compound; symmetry; system; functional; remark; electron band mass [m_0]; lab value
SnGe3Se2Te2; Pm; -; rev-vdW-DF2; doubtful: the gap is so narrow that the bands may be inverted; 0.23; -
W₃MoSe₄Te₄; Pm, No. 6; +2.4% [100] uniaxial strain, lateral dimensions fixed; DFT (LDA); -; 0.57; -
W₂Mo₂Te₅SSe₂; Cm, No. 8; +2.4% biaxial (100) strain at constant perpendicular cell length; rVV10; -; 0.83; -
ScGa₂AlO₆; R3, No. 146; -; DFT (LDA); -; 0.39; -
Cu₂TaNbO₆; R3, No. 146; P = 6 GPa; GLLB-SC; -; 0.79; -
Mg₄Zn₃O₇; R3̄m, No. 166; uniaxial [11̄00] strain of +1.5%; DFT-r2SCAN; -; 0.38; -
SnSiO4; Cmmm; -; rev-vdW-DF2; -; 0.24; -
tausonite (SrTiO₃); -; -; AM05; -; 0.54; electron mass 1.5 mₑ (a cyclotron mass, at a low temperature, by quantum oscillations, on electron-doped single crystals)